First-principles data

RPBE run on intermetallic Cu3Al2 in C2/m, monoclinic, (001) biaxial strain, ε = +1.5% finished: density of states within about 0.2 eV of the Fermi level = 0.202 states/eV per atom, energy relative to the unstrained cell = 1.914 meV/atom, mean in-plane stress, positive in tension = 1.355 GPa
MACE-MPA-0 (machine-learned potential) run on CaCu2GeSe4 in I-4, tetragonal finished: lowest optical phonon at the zone centre (negative if imaginary) = 45.78 cm⁻¹
DFT (PBEsol) run on CsCl-type HgMn in Pm-3m, cubic finished: volume = 16.9 Å³ per atom [experiment: volume 18.21 Å³/atom (diffraction)]
DFT (PBE) run on LiPd2As (lithium palladium arsenide) in Fm-3m, cubic finished: density of states within about 0.2 eV of the Fermi level = 0.521 states/eV per atom, mean Fermi velocity = 5.245 10⁵ m/s
DFT (PBE) run on Cs2RbTaO8 (cesium rubidium tantalum oxide) in I-42m, tetragonal finished: calculated band gap = 3.63 eV
DFT (r2SCAN) run on Pb2SbNbO6 in Amm2, orthorhombic finished: mean electron mass = 0.64 electron masses
r²SCAN+D4 run on BiOBr in Pnma, +0.75% biaxial strain in the (001) plane finished: mean electron mass = 0.60 electron masses
GFN1-xTB (tight binding) run on SnSi3Ge4 in I-42m, tetragonal, shear strain of +3.6% between the [001] and [110] directions (remark: doubtful: the gap is so narrow that the bands may be crossed or inverted) finished: calculated smallest direct gap = 0.532 eV